Fe2Mo3O8 (P63mc) was studied in r²SCAN+U, where its enthalpy of formation equals -1.78 eV atom⁻¹.
Within revPBE, Au₂HfAl (Fm3̄m) is found to have an enthalpy of formation of -0.49 eV atom⁻¹.
Within HSE06, corrected for spin-orbit coupling, Ba₂HgS₅ (Pnma) is found to have an enthalpy of formation of -1.30 eV atom⁻¹.
LiSrBO3 (P21/c) was studied in r²SCAN0, where its enthalpy of formation equals -2.89 eV atom⁻¹.
Within rVV10, YGa (Cmcm) is found to have an enthalpy of formation of -0.62 eV atom⁻¹. When it is measured, the formation enthalpy is -140 kJ/mol (powder, high-temperature direct synthesis calorimetry).
Within r2SCAN, Ni3Sn-type Mg₀.₇₅Cd₀.₂₅ is found to have an enthalpy of formation of -0.08 eV atom⁻¹. In experiments on it, the formation enthalpy is -22.6 kJ/mol for CdMg3 (298 K).
Cd₄P₂I₃ (Pbca) was studied in r²SCAN, corrected for spin-orbit coupling, where its enthalpy of formation equals -0.45 eV atom⁻¹.
Within rev-vdW-DF2, dibismuth trimolybdenum dodecaoxide (P2₁/c) is found to have an enthalpy of formation of -1.90 eV atom⁻¹.
KV₂O₄(IO₃)₃ (Ima2) was studied in vdW-DF-cx, where its enthalpy of formation equals -1.27 eV atom⁻¹.
CsCl-type ScAg was studied in optB86b-vdW, where its enthalpy of formation equals -0.31 eV atom⁻¹. When it is measured, the formation enthalpy is -52.5 kJ/mol.
C15 NbCo₂ (Fd3̄m) was studied in rVV10, where its enthalpy of formation equals -0.17 eV atom⁻¹. In the lab, NbCo2 (Fd-3m) shows a formation enthalpy of -13.7 kcal/mol (298 K).
Within RPBE, H-phase Ti₂CS is found to have an enthalpy of formation of -1.18 eV atom⁻¹.